DFT results

Calculations on Mg3Ga2O6 (R3m) (-0.8% biaxial strain in the (0001) plane) with MACE-MPA-0 (machine-learned potential) yield a volume of 11 Å³/atom. Calculations on TaVIr$_2$O$_8$ (Immm) (+0.5% (001) biaxial strain) with HISS yield a volume of 11 Å³/atom. Calculations on ZrMo2SiC4 (P3m1) (-1% biaxial strain in the (10-10) plane) with DFT (r2SCAN) yield a volume of 13 Å³/atom. With PET-MAD-S 1.6 (machine-learned potential), we obtain for FrLi3S2 (P-3m1) (+1% biaxial strain in the (10-10) plane) a volume of 34 Å³/atom. Calculations on Mg2PbGeAs4 (I-4) with DFT (r2SCAN) yield a volume of 27 Å³/atom. With PET-MAD-S 1.6 (machine-learned potential), we obtain for KTlCl$_4$ (I4$_1$/a) a volume of 31 Å³/atom. In experiments on it, the volume is 30.33 Å³/atom (diffraction). Calculations on AuGeTe4 (C2/m) (-1.2% biaxial strain in the (010) plane) with DFT (r2SCAN) yield a volume of 27 Å³/atom. With hybrid DFT (HSE06), we obtain for CdAg$_5$ (F$\bar{4}$3m) a volume of 20 Å³/atom. With DFT (PBEsol), we obtain for TlGa$_4$AlSb$_6$ (P3m1) a volume of 30 Å³/atom. Calculations on cubic rubidium magnesium trichloride (+1% (110) biaxial strain) with WC yield a volume of 26 Å³/atom. Experimentally, unstrained RbMgCl3 (P63/mmc) has a volume of 25.54 Å³/atom (diffraction). With B3LYP+SOC, we obtain for CsCuC$_2$ (P4/mmm) a volume of 30 Å³/atom. Calculations on Ga$_4$CO$_4$ (I$\bar{4}$) with SevenNet-l3i5+D3(BJ) (machine-learned potential) yield a volume of 13 Å³/atom. With DFT-LDA, we obtain for SnBiTe$_3$ (R$\bar{3}$) a volume of 34 Å³/atom. With DFT-LDA, we obtain for Ga$_3$AlNSb$_3$ (Pmm2) a volume of 23 Å³/atom. With PET-OMat-S (machine-learned potential), we obtain for sodium iodate (NaIO$_3$) (P6$_3$) a volume of 18 Å³/atom. Experimentally, NaIO3 (Pna21) has a volume of 14.94 Å³/atom (diffraction). Calculations on K$_2$Ca$_2$BiAs (P4mm) with DFT (r2SCAN) yield a volume of 37 Å³/atom. Calculations on Zr$_3$Ti$_3$Ge$_2$As (P$\bar{6}$2m) (-1% (0001) biaxial strain) with r2SCAN+D3(BJ) yield a volume of 17 Å³/atom. With r2SCAN+D3(BJ), we obtain for Cd$_2$AlNO$_2$ (Cmc2$_1$) a volume of 14 Å³/atom. With PET-OMat-S+D3(BJ) (machine-learned potential), we obtain for 1T-hafnium(IV) selenide (P$\bar{3}$m1) (uniaxial strain ∥ [0001]: -0.5%) a volume of 24 Å³/atom. With r2SCAN+SOC, we obtain for Mg$_2$ScPd$_3$ (P4/mmm) (uniaxial strain ∥ [110]: -1.5%) a volume of 16 Å³/atom. Calculations on NbVB8 (C2/m) with DFT (PBEsol) (remark: doubtful: it relaxed to a cell whose proportions differ from the given one's by over 8%) yield a volume of 8 Å³/atom. Calculations on ScLu2AlO6 (C2/m) with DFT (r2SCAN) yield a volume of 11 Å³/atom. With r2SCAN0, we obtain for B$_4$PAsSb$_2$ (R3m) a volume of 15 Å³/atom. Calculations on ordered Rb$_{0.75}$K$_{0.25}$I (Cmmm) with DFT (r2SCAN) yield a volume of 49 Å³/atom.